With DFT (r2SCAN), we obtain for Pb3Ti2SnO9 (Pm) a shortest Ti–X distance (X in the first shell) of 1.786 Å and a maximum distance from Ti to its first-shell neighbors of 2.262 Å.
With DFT-PBE, we obtain for ordered Mg$_{0.25}$Cd$_{0.5}$Zn$_{0.25}$Te (Cm) (-2% isotropic strain within the (001) plane) a unit-cell parameter a of 14.90 Å, a cell parameter along the b axis of 4.489 Å, a lattice constant c of 8.101 Å, a mass per unit volume of 5.116 g/cm³, a ⟨d$_{NN}$⟩ of 2.746 Å and a shortest Cd–X distance (X in the first shell) of 2.829 Å.
With Tersoff (force field), we obtain for wurtzite ZnO (P63mc) (-2% uniaxial strain along [11-20]) an energy difference ΔE with respect to the unstrained lattice of 2.712 meV per atom and an applied uniaxial stress (σ > 0 for tension) of -3.914 GPa.
Calculations on ordered InP$_{0.5}$Sb$_{0.5}$ (P$\bar{4}$m2) with r2SCAN+rVV10 yield a cell volume per atom of 29.9 Å³ per atom.
In the lab, unstrained NaCoZr2F11 (C2/m) shows a volume of 13.98 Å³/atom (293 K, diffraction). With PET-OMat-S (machine-learned potential), we obtain for the sodium cobalt zirconium fluoride NaCoZr$_{2}$F$_{11}$ (C2/m) (uniaxial strain ε = +2% along [010]) a cell volume per atom of 14.9 Å³ per atom.
Calculations on TiNi$_{3}$ intermetallic (Pm$\bar{3}$m) (lattice parameters set to TiPt$_{3}$ values) with PET-OMat-S (machine-learned potential) yield a bulk modulus B$_{0}$ of 42 GPa.
With PET-MAD-S 1.6 (machine-learned potential), we obtain for Pt$_{2}$Cd$_{3}$Sn intermetallic (R3m) a bulk modulus B$_{0}$ of 94 GPa.
Calculations on ordered GaP$_{0.2}$As$_{0.8}$ (Cm) with r2SCAN+D4 (remark: doubtful: it includes the strain energy of another functional's geometry) yield a formation enthalpy of -0.46 eV/atom.
With DFT-PBEsol, we obtain for ordered Ga$_{0.5}$Al$_{0.5}$As$_{0.25}$Sb$_{0.75}$ (R3m) (uniaxial strain ε = -0.75% along [0001]) (remark: without LO-TO splitting) a highest-frequency Γ mode without LO–TO splitting of 332 cm^-1.
Calculations on the lanthanum yttrium aluminum oxide LaYAl$_{2}$O$_{6}$ (R32) (+1.5% isotropic strain within the (10$\bar{1}$0) plane) with DFT (r2SCAN) yield a cell volume per atom of 10.8 Å³ per atom.
With DFT (LDA), we obtain for IrCo2PtSi4 (Pm) (remark: doubtful: it includes the strain energy of another functional's geometry) a formation enthalpy of -0.72 eV/atom.
In the lab, unstrained RuSrO3 (Pnma) shows a volume of 12.08 Å³/atom (diffraction). Calculations on tetragonal perovskite RuSrO$_{3}$ (I4/mcm) (+0.75% isotropic strain within the (001) plane) with PET-OMat-S (machine-learned potential) yield a cell volume per atom of 12.5 Å³ per atom.
With optB88-vdW, we obtain for Ag2ZnSiH8 (P3m1) a N(E) within ~0.4 eV of E$_{F}$ of 0.131 states/eV per atom.
With r2SCAN+rVV10, we obtain for Nb$_{3}$Ta$_{2}$CN$_{4}$ (Cm) (remark: doubtful: it includes the strain energy of another functional's geometry) a formation enthalpy of -1.23 eV/atom.
With SevenNet-0 (machine-learned potential), we obtain for CaGeS$_{2}$ (R$\bar{3}$m) a formation enthalpy of -1.07 eV/atom.
As measured, GaN (P63mc) has a band gap of 3.4 eV (bulk). With HSEsol, we obtain for NaCl-type GaN a calculated smallest valence-to-conduction band gap at the same k-point of 4.084 eV.